We ran r2SCAN on orthorhombic thulium manganite (remark: 4f moments left out) and found that its max. atomic moment is 3.17 μ_B, its magnetisation μ_0M is 0.00 T and its energy change from FM to the most stable non-FM ordering is -7 meV per magnetic atom. When it is measured, the ordered moment is 3.75 μB (for Mn, at 2 K, by neutron diffraction, on a powder).
We ran r2SCAN on Hf2Fe7 (space group C2/m) and found that its max. atomic moment is 2.71 μ_B, its magnetisation μ_0M is 1.48 T, its abs((N_↑ − N_↓)/(N_↑ + N_↓)) at E_F is 13 % and its energy change from FM to the most stable non-FM ordering is 80 meV per magnetic atom.
We ran r2SCAN on Sc5MgCo4 (space group P4/mmm) and found that its max. atomic moment is 1.27 μ_B, its magnetisation μ_0M is 0.10 T, its abs((N_↑ − N_↓)/(N_↑ + N_↓)) at E_F is 38 % and its energy change from FM to the most stable non-FM ordering is 6 meV per magnetic atom.
When AuSc7Mo12O48 (space group P1) is calculated with r2SCAN (remark: the magnetic order is undecided), the max. atomic moment is 0.90 μ_B, the magnetisation μ_0M is 0.02 T and the energy change from FM to the most stable non-FM ordering is 0.0 meV per magnetic atom.
We ran r2SCAN on UFeGa5 (space group P4/mmm) and found that its max. atomic moment is 2.26 μ_B, its magnetisation μ_0M is 0.00 T, its abs((N_↑ − N_↓)/(N_↑ + N_↓)) at E_F is 0.00 % and its energy change from FM to the most stable non-FM ordering is -214 meV per magnetic atom.
We ran r2SCAN on cubic NiRu3 (space group Fm-3m, #225) and found that its max. atomic moment is 1.14 μ_B, its magnetisation μ_0M is 0.62 T, its abs((N_↑ − N_↓)/(N_↑ + N_↓)) at E_F is 4 % and its energy change from FM to the most stable non-FM ordering is 36 meV per magnetic atom.
We ran r2SCAN+rVV10 on Ga15WSe40 (space group P1) (remark: the magnetic order is undecided) and found that its max. atomic moment is 1.50 μ_B, its magnetisation μ_0M is 0.02 T and its energy change from FM to the most stable non-FM ordering is 0.0 meV per magnetic atom.
When tetragonal SmScSi (space group I4/mmm, #139) is calculated with r2SCAN (remark: 4f moments left out), the max. atomic moment is 0.24 μ_B, the magnetisation μ_0M is 0.16 T, the abs((N_↑ − N_↓)/(N_↑ + N_↓)) at E_F is 42 % and the energy change from FM to the most stable non-FM ordering is 13 meV per magnetic atom.